Within PET-OMAD-S (machine-learned potential), tetragonal In3PAs2 (I-4m2, #119) is found to have a Hill-averaged shear modulus G_H of 26.67 GPa, a Hill Young's modulus E_H of 69.03 GPa, a c11 of 98.41 GPa, a c12 of 24.76 GPa, a c13 of 44.55 GPa and a c33 of 78.69 GPa.

monoclinic Ta2NbGe2Si4 (C2, #5) was studied in MACE-MPA-0 (machine-learned potential), where its Hill-averaged shear modulus G_H equals 133.7 GPa, its Hill Young's modulus E_H equals 333.7 GPa, its ν (Hill average) equals 0.248, its v_L (polycrystal) equals 6.756 km/s, its v_t (polycrystal) equals 3.912 km/s and its Debye temperature derived from elastic moduli equals 523.6 K.

orthorhombic Fe2ReYSi2 (Cmmm, #65) was studied in PET-OMat-S (machine-learned potential), where its Hill-averaged shear modulus G_H equals 82.80 GPa, its Hill Young's modulus E_H equals 209.7 GPa, its ν (Hill average) equals 0.266, its v_L (polycrystal) equals 5.629 km/s, its v_t (polycrystal) equals 3.176 km/s and its Debye temperature derived from elastic moduli equals 427.1 K.

tetragonal SnSi11 (P-4m2, #115) was studied in GFN1-xTB (tight binding), where its Hill-averaged shear modulus G_H equals 41.28 GPa, its Hill Young's modulus E_H equals 106.0 GPa, its c11 equals 144.9 GPa, its c12 equals 37.49 GPa and its c13 equals 61.60 GPa.

trigonal ZnCd2S2Se (P3m1, #156) was studied in PET-OMAD-S (machine-learned potential), where its Hill-averaged shear modulus G_H equals 19.16 GPa, its Hill Young's modulus E_H equals 51.93 GPa, its c11 equals 86.84 GPa, its c12 equals 44.07 GPa, its c13 equals 42.10 GPa and its c33 equals 110.3 GPa.

tetragonal HfAl2BaO6 (P4/mmm, #123) was studied in MACE-MPA-0 (machine-learned potential), where its Hill-averaged shear modulus G_H equals 89.82 GPa, its Hill Young's modulus E_H equals 231.0 GPa, its c11 equals 274.1 GPa, its c12 equals 174.1 GPa, its c13 equals 106.7 GPa and its c33 equals 298.3 GPa.

Within DFT-PBE, cuprite (dicopper oxide) is found to have a Hill-averaged shear modulus G_H of 8.06 GPa, a Hill Young's modulus E_H of 23.60 GPa, a c11 of 122.9 GPa, a c12 of 104.8 GPa and a c44 of 7.46 GPa. Measurements on it find a shear modulus of 10.35 GPa (cuprite), a Young's modulus of 30.12 GPa (cuprite), a C11 of 121 GPa (cuprite, simple cubic, quoted earlier experiment), a C12 of 105 GPa and a C44 of 12.14 GPa (293 K, ultrasonic pulse echo).

Within PET-OMAD-S (machine-learned potential), BaLaAl8 (Cmmm) is found to have a Hill-averaged shear modulus G_H of 16.73 GPa, a Hill Young's modulus E_H of 45.73 GPa, a ν (Hill average) of 0.367, a v_L (polycrystal) of 4.596 km/s, a v_t (polycrystal) of 2.109 km/s and a Debye temperature derived from elastic moduli of 253.6 K.

zinc-blende CdS (F-43m) was studied in PW91, where its Hill-averaged shear modulus G_H equals 17.30 GPa, its Hill Young's modulus E_H equals 46.93 GPa, its c11 equals 67.46 GPa, its c12 equals 48.07 GPa and its c44 equals 25.47 GPa. In experiments on CdS (P63mc), the Young's modulus is 45 GPa. In experiments on CdS (hexagonal, P63mc), the shear modulus is 15 GPa (293 K, polycrystal average from single-crystal data).

YScInN3 (Imm2) was studied in PET-OMat-S (machine-learned potential), where its Hill-averaged shear modulus G_H equals 94.03 GPa, its Hill Young's modulus E_H equals 236.2 GPa, its ν (Hill average) equals 0.256, its v_L (polycrystal) equals 6.841 km/s, its v_t (polycrystal) equals 3.918 km/s and its Debye temperature derived from elastic moduli equals 549.2 K.

Within SevenNet-l3i5 (machine-learned potential), trigonal Mg2Hg2S3Se (P3m1, #156) is found to have a Hill-averaged shear modulus G_H of 15.75 GPa, a Hill Young's modulus E_H of 42.62 GPa, a c11 of 71.23 GPa, a c12 of 40.87 GPa, a c13 of 33.17 GPa and a c33 of 78.04 GPa.

Within PET-OMAD-S+D3(BJ) (machine-learned potential), trigonal AlIn2P3 (P3m1, #156) is found to have a Hill-averaged shear modulus G_H of 32.87 GPa, a Hill Young's modulus E_H of 85.97 GPa, a c11 of 124.8 GPa, a c12 of 52.54 GPa, a c13 of 44.32 GPa and a c33 of 138.3 GPa.

monoclinic InSbAl2As4 (Pm, #6) was studied in PET-MAD-S 1.6 (machine-learned potential), where its Hill-averaged shear modulus G_H equals 15.74 GPa and its Hill Young's modulus E_H equals 42.71 GPa.

Within SevenNet-0+D3(BJ) (machine-learned potential), tetragonal ZrHfGe2O8 (I-4, #82) is found to have a Hill-averaged shear modulus G_H of 83.04 GPa, a Hill Young's modulus E_H of 221.4 GPa, a c11 of 378.7 GPa, a c12 of 171.5 GPa, a c13 of 143.3 GPa and a c33 of 324.0 GPa.

Within DFT-PBEsol, monoclinic Ga5InAs3Sb3 (Cm, #8) is found to have a Hill-averaged shear modulus G_H of 32.02 GPa, a Hill Young's modulus E_H of 80.73 GPa, a ν (Hill average) of 0.261, an empirically predicted hardness H_V of 4.834 GPa, a v_L (polycrystal) of 4.236 km/s and a v_t (polycrystal) of 2.409 km/s.

Within DFT-PBE, ScAlN2 (R3m) is found to have a Hill-averaged shear modulus G_H of 57.99 GPa, a Hill Young's modulus E_H of 154.9 GPa, a c11 of 266.8 GPa, a c12 of 101.2 GPa and a c13 of 90.67 GPa.

Mo4FeSe8 (F-43m) was studied in MACE-MPA-0 (machine-learned potential), where its Hill-averaged shear modulus G_H equals 38.77 GPa, its Hill Young's modulus E_H equals 100.9 GPa, its c11 equals 138.0 GPa, its c12 equals 57.72 GPa, its c44 equals 37.87 GPa and its ν (Hill average) equals 0.301.

hexagonal Co6HfSi2Ge4 (P-6m2, #187) was studied in MACE-MPA-0 (machine-learned potential), where its Hill-averaged shear modulus G_H equals 95.72 GPa, its Hill Young's modulus E_H equals 244.9 GPa, its c11 equals 299.7 GPa, its c12 equals 112.0 GPa, its c13 equals 103.9 GPa and its c33 equals 444.9 GPa.

rhombohedral MgHg4SeTe4 (R3m, #160) was studied in PET-OMAD-S (machine-learned potential), where its Hill-averaged shear modulus G_H equals 10.48 GPa, its Hill Young's modulus E_H equals 29.00 GPa, its c11 equals 61.02 GPa, its c12 equals 34.97 GPa, its c13 equals 30.08 GPa and its c33 equals 62.69 GPa.

tetragonal Ni9PtFe2 (P4/mmm, #123) was studied in MACE-MPA-0 (machine-learned potential), where its Hill-averaged shear modulus G_H equals 97.31 GPa, its Hill Young's modulus E_H equals 253.2 GPa, its c11 equals 293.1 GPa, its c12 equals 172.3 GPa, its c13 equals 168.7 GPa and its c33 equals 303.7 GPa.

orthorhombic Al3As2Sb (Imm2, #44) was studied in DFT (LDA), where its Hill-averaged shear modulus G_H equals 38.69 GPa and its Hill Young's modulus E_H equals 97.40 GPa.

Within DFT (LDA), rhombohedral indium(III) phosphide (InP) (R-3m, #166) is found to have a Hill-averaged shear modulus G_H of 33.13 GPa, a Hill Young's modulus E_H of 84.86 GPa, a c11 of 112.5 GPa, a c12 of 41.97 GPa and a c13 of 30.68 GPa. When InP (zincblende, F-43m) is measured, the shear modulus is 36.5 GPa (isotropic polycrystal average) and the Young's modulus is 93.8 GPa (isotropic polycrystal average).

Ge3C (P-4m2) was studied in DFT-PBEsol, where its Hill-averaged shear modulus G_H equals 62.18 GPa, its Hill Young's modulus E_H equals 156.1 GPa, its c11 equals 182.5 GPa, its c12 equals 69.21 GPa, its c13 equals 72.02 GPa and its c33 equals 165.6 GPa.

rhombohedral TaBiSn2O6 (R-3, #148) was studied in MACE-MPA-0 (machine-learned potential), where its Hill-averaged shear modulus G_H equals 19.80 GPa, its Hill Young's modulus E_H equals 54.47 GPa, its c11 equals 102.2 GPa, its c12 equals 91.32 GPa, its c13 equals 37.34 GPa and its c33 equals 123.2 GPa.

trigonal NiFeMn (P3m1, #156) was studied in MEAM (force field), where its Hill-averaged shear modulus G_H equals 55.29 GPa, its Hill Young's modulus E_H equals 149.1 GPa, its c11 equals 262.3 GPa, its c12 equals 126.8 GPa, its c13 equals 109.4 GPa and its c33 equals 264.0 GPa. Experimentally, NiFeMn (alloy, Fm-3m) has a shear modulus of 76.1 GPa (293 K).

hexagonal MoVLa2N4 (P-6m2, #187) was studied in PET-MAD-S 1.6 (machine-learned potential), where its Hill-averaged shear modulus G_H equals 107.4 GPa, its Hill Young's modulus E_H equals 271.9 GPa, its c11 equals 314.4 GPa, its c12 equals 100.4 GPa, its c13 equals 123.6 GPa and its c33 equals 447.7 GPa.

monoclinic MoW2Si6 (C2/m, #12) was studied in PET-MAD-S 1.6 (machine-learned potential), where its Hill-averaged shear modulus G_H equals 175.3 GPa and its Hill Young's modulus E_H equals 406.2 GPa.

monoclinic HfSSe (P2/m, #10) was studied in vdW-DF-cx, where its Hill-averaged shear modulus G_H equals 27.54 GPa and its Hill Young's modulus E_H equals 67.00 GPa.

trigonal AlGa5As6 (P3m1, #156) was studied in GFN1-xTB (tight binding), where its Hill-averaged shear modulus G_H equals 26.53 GPa, its Hill Young's modulus E_H equals 66.92 GPa, its c11 equals 83.66 GPa, its c12 equals 28.17 GPa, its c13 equals 27.59 GPa and its c33 equals 86.04 GPa.

cubic indium(III) nitride was studied in GFN1-xTB (tight binding), where its Hill-averaged shear modulus G_H equals 30.68 GPa, its Hill Young's modulus E_H equals 81.32 GPa, its energy relative to wurtzite equals -9.37 meV atom⁻¹, its ν (Hill average) equals 0.325, its empirically predicted hardness H_V equals 4.633 GPa and its v_L (polycrystal) equals 4.392 km/s. Experimentally, InN (P63mc) has a Vickers hardness of 11.2 GPa.

Within MACE-MPA-0 (machine-learned potential), pyrite-type iridium dioxide is found to have a Hill-averaged shear modulus G_H of 120.1 GPa, a Hill Young's modulus E_H of 312.6 GPa, a c11 of 406.1 GPa, a c12 of 190.1 GPa, a c44 of 129.0 GPa and a ν (Hill average) of 0.301.

Within PET-OMat-S (machine-learned potential), ErScAuGa (F-43m) is found to have a Hill-averaged shear modulus G_H of 20.99 GPa, a Hill Young's modulus E_H of 58.01 GPa, a c11 of 105.0 GPa, a c12 of 69.88 GPa, a c44 of 23.64 GPa and a ν (Hill average) of 0.382.